Simulation summary

DFT-r2SCAN predicts that ordered Ge0.375Sn0.125Si0.5 (Cm) has a mixing enthalpy with respect to I-42m Ge3Si5 and I-42m Ge3Sn5 of 31.86 meV atom⁻¹.
DFT-PBEsol predicts that HfZrCoAs (P21/m) has a volume per atom of 17 Å3/atom.
r2SCAN+SOC gives Te-site I (site 1 of 2) in ordered ZnS0.5Se0.25Te0.25 (P3m1) (sublattice concentration 1/8) a substitution energy of 1.3 eV.
DFT-PBEsol predicts that a neutral vacancy on the Ti sublattice (site 2 of 2) in ordered Zr0.4Ti0.6C (R-3m) (supercell size: 40 atoms) has a DOS near E_F (about ±0.4 eV) of 0.265 states/eV per atom.
DFT-r2SCAN gives ordered Hf0.25Ti0.75TaSi (Amm2) a DOS near E_F (about ±0.4 eV) of 0.552 states/eV per atom, a polycrystalline shear modulus in the Voigt-Reuss-Hill approximation of 132.4 GPa, a Young's modulus (Voigt–Reuss–Hill average) of 321.1 GPa, a mixing enthalpy with respect to P4/mbm TaTiSi and P4/mbm HfTaSi of 5.463 meV atom⁻¹, a ν_VRH of 0.212 and an aggregate compressional wave velocity V_P of 6.025 km/s.
OFR2 gives TaWRu6 (P4/mmm) a DOS near E_F (about ±0.4 eV) of 1.026 states/eV per atom.
DFT-HSE06 predicts that Sn-site As in velikite (Cu2HgSnS4) (sublattice concentration 1/4) (remark: doubtful: a missing or small moment may come from starting with too little spin, or none) has a calculated occupied-unoccupied gap of 0.000 eV.
DFT (LDA) gives the (110) surface of HfZr3Au2 (P4mm) (9.2 Å film) a DOS near E_F (about ±0.2 eV) of 1.399 states/eV per atom.
HSE12 gives Cu6InO8 (Fm-3m) a ν_VRH of 0.376.
DFT-PBEsol gives Sr4Ir2CoPt (Pm) a density ρ of 6.582 g/cm^3, a mean nearest-neighbour distance of 2.740 Å, a mean interatomic distance between platinum and its 3 nearest neighbouring atoms of 2.542 Å and a mean interatomic distance between cobalt and its 3 nearest neighbouring atoms of 2.359 Å.
DFT-r2SCAN predicts that the Ta8Au (110) surface (I4/mmm) (6.8 Å thin film) has a DOS near E_F (about ±0.2 eV) of 1.160 states/eV per atom.
LAK predicts that Ti3Pd3SiGe2 (P-62m) (remark: doubtful: it includes the strain energy of another functional's geometry) has a heat of formation of -0.6 eV atom⁻¹.
DFT-r2SCAN predicts that ScIn2S4 (Imma) has a cell length a of 7.652 Å, a lattice parameter b of 7.733 Å and a lattice parameter c of 11.04 Å.
DFT-HSE06 gives a neutral Ta vacancy (site 1 of 3) in Ta6MoC7 (C2/m) (42-atom cell) a DOS near E_F (about ±0.4 eV) of 0.230 states/eV per atom.
DFT-r2SCAN gives the Mg2Au4CuSn (10-10) surface (R-3m) (6.6 Å thin film) (remark: doubtful) a DOS near E_F (about ±0.2 eV) of 0.345 states/eV per atom.
BEEF-vdW predicts that Au-site Pt (14-fold site) in Ca4Au3Sb (I4/mmm) (sublattice concentration 1/12) (remark: doubtful: it includes the strain energy of another functional's geometry) has a substitution energy of 0.0 eV.
DFT-PBEsol gives the TaFe2Pt (100) surface (I-4m2) (7.4 Å thin film) a DOS near E_F (about ±0.2 eV) of 1.163 states/eV per atom, a spin polarisation near the Fermi level of -39.05 % and a maximum spin magnetic moment on a single atom of 2.747 Bohr magnetons.
DFT-HSE06 gives a neutral vacancy on the Zn sublattice (site 5 of 5) in CdZn5SSe5 (Cm) (supercell size: 36 atoms) a calculated maximum gap around the Fermi energy of 1.916 eV.
PET-MAD-S 1.6 (machine-learned potential) predicts that Te (Pm-3m) has a volume per atom of 32 Å3/atom. Experimentally, Te (P3121) has a volume of 33.99 Å³/atom (diffraction).
PBEsol+D3(BJ) gives the Ga3PAs2 (010) surface (Cc) (5.9 Å thin film) a calculated lowest direct bandgap of 0.512 eV.
mBEEF predicts that Nb3Pd2Al3 (P-62m) has a DOS near E_F (about ±0.4 eV) of 0.555 states/eV per atom.
DFT-PBEsol gives CoMnS3 (P21/m) a heat of formation of -0.6 eV atom⁻¹.
GFN1-xTB (tight binding) predicts that a neutral Se vacancy in TaMo3S7Se (P3m1) (48-atom cell) (remark: doubtful: it relaxed to a cell whose proportions differ from the given one's by over 8%) has a DOS near E_F (about ±0.4 eV) of 0.234 states/eV per atom.
DFT (LDA) gives the (001) surface of AlSb (P42/mnm) (10.9 Å film) a calculated E_gap of 0.7 eV. Experimentally, bulk AlSb (cubic, F-43m) has a band gap of 1.62 eV (298 K).